PbIn2O5 (Pnma, no. 62), temperature: 300 | r²SCAN | c-axis lattice thermal conductivity at 300 K from the Boltzmann transport equation with r2SCAN 1.16 W/m·K
Sr3Co(CN)3 (P63/m) | Boltzmann equation in r2SCAN | relative coherence contribution to the lattice thermal conductivity at 300 K (r2SCAN) 12.24 % | anisotropy factor κ_lat(max)/κ_lat(min) at T = 300 K from the BTE with the r2SCAN meta-GGA 1.80 | r2SCAN BTE phonon thermal conductivity κ_ph in the direction of poorest heat conduction at 300 K 1.81 W/m·K | mean phonon Γ/ω (r2SCAN, 300 K) 3.5 % | average lattice thermal conductivity at 300 K from the Boltzmann transport equation with r2SCAN 2.30 W/m·K
calcite-type cobalt carbonate | r²SCAN | largest atomic magnetic moment 2.59 μB | saturation magnetization 0.00 T | energy advantage of parallel spin alignment over the best alternative arrangement -10 meV per magnetic atom [measured: saturation magnetisation = 0.0603 T (in the basal plane, spontaneous weak ferromagnetic moment of canted antiferromagnet, not sublattice saturation)]
Y2AlTe (Cmcm, no. 63) | r²SCAN | net magnetization 0.00 Bohr magnetons per atom
Tl6TeS2 (P31m) | r2SCAN, of the electrons alone, at long wavelengths | birefringence 0.075 | refraction index 3.585
B33 ZrAl | r2SCAN+rVV10 | shear modulus μ 76 GPa | Young's modulus of elasticity 188 GPa
Mg2MnF6 (P42/mnm) | r²SCAN | ΔH_f -3.51 eV/atom
Ni2MnGa (I4/mmm, no. 139) | r2SCAN+rVV10 | largest atomic magnetic moment 3.60 μB | saturation magnetization 1.16 T | abs(P(E_F)) 2 % | energy advantage of parallel spin alignment over the best alternative arrangement 60 meV per magnetic atom [measured: Ni2MnGa (Fm-3m): ordered moment = 2.27 μB (for Mn, 230 K, Mn on Mn site); Ni2MnGa (Heusler, Fm-3m): saturation magnetisation = 0.603 T (290 K)]
Mg2Rh4GaGe (P4/mmm, no. 123) | r²SCAN | bulk elastic modulus 179 GPa
LaCu3Si2 (C2/m) | r²SCAN | ρ_calc 6.53 g/cc | energy relative to competing phases 53 meV atom⁻¹ | cohesive energy per atom 4.62 eV/atom | DOS at E_F 0.31 per eV per atom
Dion–Jacobson layered perovskite rubidium calcium niobate | HSE06 | calculated minimum vertical gap between the valence and conduction bands 3.54 eV
B19 Mg0.5Cd0.5 | r2SCAN+rVV10 | unscreened plasma frequency along a 6.64 eV | intraband plasma frequency for b-axis polarisation 7.35 eV | ω_p,c 6.10 eV | maximum directional plasma frequency ω_p,max 7.35 eV
MgRu2O6 (P42/mnm, no. 136) | r²SCAN | ΔH_f -1.53 eV/atom
ScTi9N10 (P-1, no. 2), (-121) surface | r²SCAN | E_vac − E_F 2.65 eV
Ba4GeAs4 (P-43n, no. 218) | r2SCAN+rVV10 | net magnetization 0.00 Bohr magnetons per atom
IrSb2 (P21/c, no. 14) | HSE06 | calculated electronic band gap 0.81 eV [measured: band gap = 0.98 eV (polycrystal, from high-temperature transport measurements)]